Simulation summary

| formula | symmetry | case | theory | remark | result | measured |
|---|---|---|---|---|---|---|
| tetragonal Mn5Fe2Ni7 | P4/mmm, tetragonal | +1.2% biaxial strain in the (001) plane | GGA-PBEsol | - | lattice constant a 2.959 Å; lattice constant c 18.73 Å; density 8.075 g/cm³; mean distance to the nearest neighbour 2.477 Å; shortest distance from Fe to its first shell of neighbours 2.421 Å; longest distance from Fe to its first shell of neighbours 2.959 Å | - |
| trigonal AuAgCl6 | P312, trigonal | at 1 GPa | HSE | - | lattice constant a 6.147 Å; lattice constant c 5.841 Å; density 4.496 g/cm³; mean distance to the nearest neighbour 2.377 Å; shortest distance from Ag to its first shell of neighbours 2.682 Å; longest distance from Ag to its first shell of neighbours 2.682 Å | - |
| Gd2Sc2O | P4/mmm | at 8 GPa | GGA-PBEsol | - | lattice constant a 4.799 Å; lattice constant c 4.159 Å; density 7.288 g/cm³; mean distance to the nearest neighbour 2.427 Å; mean distance from the Gd site to its 2 nearest neighbours 2.399 Å | - |
| trigonal SnPt2S4Se2 | P3m1, trigonal | - | r2SCAN+rVV10 | - | lattice constant a 3.642 Å; lattice constant c 16.50 Å; density 6.969 g/cm³; mean distance to the nearest neighbour 2.485 Å | - |
| monoclinic C3H5AuClN | P2_1/m, monoclinic | at 4 GPa | HSE06+D3 | - | lattice constant a 3.970 Å; lattice constant b 5.860 Å; lattice constant c 9.818 Å; density 4.202 g/cm³; mean distance to the nearest neighbour 1.282 Å; shortest distance from C to its first shell of neighbours 1.086 Å | C3H5AuClN (P21/m): a = 4.463, b = 6.301, c = 10.063 Å (single crystal, 203 K, single-crystal X-ray diffraction, on the paper's own axes) |
| tetragonal Sc2Pd3Ag | P4mm, tetragonal | -2% biaxial strain in the (001) plane | r²SCAN | - | lattice constant a 3.348 Å; lattice constant c 9.110 Å; density 8.407 g/cm³; mean distance to the nearest neighbour 2.761 Å; shortest distance from Pd to its first shell of neighbours 2.706 Å; longest distance from Pd to its first shell of neighbours 3.348 Å | - |
| monoclinic TaNb2Ni2Al7 | Cm, monoclinic | +1% biaxial strain in the (100) plane | r²SCAN | - | lattice constant a 13.46 Å; lattice constant b 5.449 Å; lattice constant c 4.985 Å; density 6.128 g/cm³; mean distance to the nearest neighbour 2.647 Å; shortest distance from Al to its first shell of neighbours 2.589 Å | - |
| tetragonal Ti2Co4CuRh | P4/mmm, tetragonal | - | GGA-PBEsol | - | lattice constant a 3.640 Å; lattice constant c 14.08 Å; density 8.866 g/cm³; mean distance to the nearest neighbour 2.511 Å; shortest distance from Cu to its first shell of neighbours 2.487 Å; longest distance from Cu to its first shell of neighbours 2.574 Å | - |
| trigonal RbCoO6I | P312, trigonal | - | r²SCAN | - | lattice constant a 4.973 Å; lattice constant c 6.442 Å; density 4.421 g/cm³; mean distance to the nearest neighbour 1.983 Å | - |
| rhombohedral LaZnGeI | R-3m, rhombohedral | +1.2% biaxial strain in the (0001) plane | HSE06+D3 | - | lattice constant a 4.396 Å; lattice constant c 43.05 Å; density 5.585 g/cm³; mean distance to the nearest neighbour 2.889 Å; shortest distance from Zn to its first shell of neighbours 2.627 Å; longest distance from Zn to its first shell of neighbours 2.635 Å | - |
| orthorhombic CaY2Au2AgIn3 | Amm2, orthorhombic | - | r²SCAN | - | lattice constant a 3.891 Å; lattice constant b 13.61 Å; lattice constant c 7.838 Å; density 8.515 g/cm³; mean distance to the nearest neighbour 2.929 Å | - |
| tetragonal Ba2Cu2AsSbF2 | P4mm, tetragonal | +2.4% biaxial strain in the (001) plane | r²SCAN | - | lattice constant a 4.430 Å; lattice constant c 8.951 Å; density 6.016 g/cm³; mean distance to the nearest neighbour 2.585 Å; shortest distance from F to its first shell of neighbours 2.653 Å; longest distance from F to its first shell of neighbours 2.666 Å | - |
| tetragonal Pt5Ni2 | I4/mmm, tetragonal | +1.5% uniaxial strain along [110] | GGA-PBEsol | - | lattice constant a 2.754 Å; lattice constant c 25.46 Å; density 18.80 g/cm³; mean distance to the nearest neighbour 2.596 Å; shortest distance from Pt to its first shell of neighbours 2.565 Å; longest distance from Pt to its first shell of neighbours 3.100 Å | - |
| monoclinic Fe3Cu5 | P2/m, monoclinic | at 16 GPa | GGA-PBEsol | doubtful | lattice constant a 4.966 Å; lattice constant b 3.400 Å; lattice constant c 4.982 Å; density 9.584 g/cm³; mean distance to the nearest neighbour 2.408 Å; shortest distance from Fe to its first shell of neighbours 2.374 Å | - |
| trirutile Ta2VO6 | - | +1% biaxial strain in the (001) plane | r²SCAN | not the ground state | lattice constant a 4.827 Å; lattice constant c 9.061 Å; density 8.005 g/cm³; mean distance to the nearest neighbour 2.001 Å; shortest distance from Ta to its first shell of neighbours 1.980 Å; longest distance from Ta to its first shell of neighbours 2.014 Å | unstrained Ta2VO6 (P42/mnm): a = 4.667, c = 9.129 Å (diffraction) |
| orthorhombic W2Co3PtNi2 | Pmm2, orthorhombic | -1.5% uniaxial strain along [001] | r²SCAN | - | lattice constant a 3.529 Å; lattice constant b 5.289 Å; lattice constant c 5.173 Å; density 14.74 g/cm³; mean distance to the nearest neighbour 2.494 Å; shortest distance from Co to its first shell of neighbours 2.458 Å | - |
| tetragonal YHf2Al4 | I4/mmm, tetragonal | -0.8% biaxial strain in the (001) plane | r²SCAN | - | lattice constant a 6.933 Å; lattice constant c 5.784 Å; density 6.615 g/cm³; mean distance to the nearest neighbour 2.785 Å; shortest distance from Y to its first shell of neighbours 3.012 Å; longest distance from Y to its first shell of neighbours 3.012 Å | - |
| monoclinic Al2Se3S2 | Cm, monoclinic | +2% uniaxial strain along [010] | HSE | - | lattice constant a 10.37 Å; lattice constant b 6.349 Å; lattice constant c 7.301 Å; density 3.440 g/cm³; mean distance to the nearest neighbour 2.338 Å; shortest distance from Se to its first shell of neighbours 2.452 Å | - |
| orthorhombic Fe6Pt5Ni | Immm, orthorhombic | +1% biaxial strain in the (100) plane | GGA-PBEsol | - | lattice constant a 3.698 Å; lattice constant b 7.492 Å; lattice constant c 11.35 Å; density 14.46 g/cm³; mean distance to the nearest neighbour 2.611 Å; shortest distance from Pt to its first shell of neighbours 2.581 Å | - |
| cubic AlN (aluminum nitride) | F-43m, cubic | - | HSE | - | lattice constant a 4.364 Å; density 3.275 g/cm³; mean distance to the nearest neighbour 1.890 Å; shortest distance from Al to its first shell of neighbours 1.890 Å; longest distance from Al to its first shell of neighbours 1.890 Å | a = 4.37 Å (zincblende); AlN (P63mc): density = 3.255 g/cm³ (ceramic, 98-99.8% purity) |
| 15R-silicon carbide | - | -0.8% uniaxial strain along [1-100] | r²SCAN | - | lattice constant a 3.060 Å; lattice constant c 37.78 Å; density 3.244 g/cm³; mean distance to the nearest neighbour 1.876 Å; shortest distance from C to its first shell of neighbours 1.875 Å; longest distance from C to its first shell of neighbours 1.893 Å | unstrained SiC (15-layer polytype, R3m): a = 3.08, c = 37.7 Å; unstrained SiC (15R, R3m): density = 3.21 g/cm³ |
| cubic CoAgAl2 | Fm-3m, cubic | at 7.5 GPa | r²SCAN | - | lattice constant a 5.921 Å; density 7.063 g/cm³; mean distance to the nearest neighbour 2.564 Å; shortest distance from Al to its first shell of neighbours 2.564 Å; longest distance from Al to its first shell of neighbours 2.564 Å; change in volume -4.418 % | - |
| orthorhombic CrIn2Se2S2 | Imma, orthorhombic | spins ferromagnetic | r²SCAN | - | lattice constant a 7.818 Å; lattice constant b 7.972 Å; lattice constant c 10.61 Å; density 5.062 g/cm³; mean distance to the nearest neighbour 2.547 Å | - |
| cubic Mn2Co21B6 | Fm-3m, cubic | at 6 GPa | r²SCAN | - | lattice constant a 10.32 Å; density 8.529 g/cm³; mean distance to the nearest neighbour 2.092 Å; shortest distance from Mn to its first shell of neighbours 2.368 Å; longest distance from Mn to its first shell of neighbours 2.368 Å; change in volume -2.592 % | - |
| Gd2BiO2 | I4/mmm | - | GGA-PBEsol | - | lattice constant a 3.871 Å; lattice constant c 13.49 Å; density 9.127 g/cm³; mean distance to the nearest neighbour 2.502 Å; shortest distance from Gd to its first shell of neighbours 2.243 Å; longest distance from Gd to its first shell of neighbours 2.243 Å | a = 3.918 Å (powder) |
| orthorhombic Ta6CrMo5 | Immm, orthorhombic | -1.5% biaxial strain in the (010) plane | r²SCAN | - | lattice constant a 4.450 Å; lattice constant b 6.480 Å; lattice constant c 13.37 Å; density 13.93 g/cm³; mean distance to the nearest neighbour 2.734 Å; shortest distance from Cr to its first shell of neighbours 2.729 Å | - |
| trigonal Nb3TiC2Sn2 | P3m1, trigonal | - | r²SCAN | - | lattice constant a 3.248 Å; lattice constant c 13.73 Å; density 7.785 g/cm³; mean distance to the nearest neighbour 2.378 Å | - |
| rutile vanadium dioxide | - | +0.75% uniaxial strain along [110] | r²SCAN | - | lattice constant a 4.562 Å; lattice constant c 2.829 Å; density 4.677 g/cm³; mean distance to the nearest neighbour 1.914 Å; shortest distance from O to its first shell of neighbours 1.911 Å; longest distance from O to its first shell of neighbours 1.945 Å | unstrained VO2 (C4 (rutile type), P42/mnm): density = 4.65 g/cm³; unstrained VO2 (rutile, P42/mnm): a = 4.555, c = 2.851 Å |
| triclinic CaGe2O5 | - | - | HSE | - | lattice constant a 5.456 Å; lattice constant b 5.521 Å; lattice constant c 6.902 Å; density 4.817 g/cm³; mean distance to the nearest neighbour 1.834 Å; shortest distance from Ca to its first shell of neighbours 2.288 Å | c = 6.862 Å (powder X-ray diffraction, on the paper's own axes); CaGe2O5 (phase not stated): density = 4.86 g/cm³ |
| orthorhombic RuGe | Pnma, orthorhombic | - | r²SCAN | - | lattice constant a 5.929 Å; lattice constant b 3.074 Å; lattice constant c 6.463 Å; density 9.794 g/cm³; mean distance to the nearest neighbour 2.496 Å | - |
| 2H β-gallium selenide | - | - | HSE06+D3 | - | lattice constant a 3.761 Å; lattice constant c 16.43 Å; density 4.906 g/cm³; mean distance to the nearest neighbour 2.454 Å; shortest distance from Se to its first shell of neighbours 2.459 Å; longest distance from Se to its first shell of neighbours 2.459 Å | a = 3.76, c = 15.94 Å (X-ray diffraction), density = 5.03 g/cm³ (hexagonal) |
| rhombohedral Ti3Nb2V2N7 | R3m, rhombohedral | +1.5% biaxial strain in the (0001) plane | r²SCAN | - | lattice constant a 3.043 Å; lattice constant c 51.17 Å; density 6.426 g/cm³; mean distance to the nearest neighbour 2.120 Å; shortest distance from V to its first shell of neighbours 2.076 Å; longest distance from V to its first shell of neighbours 2.114 Å | - |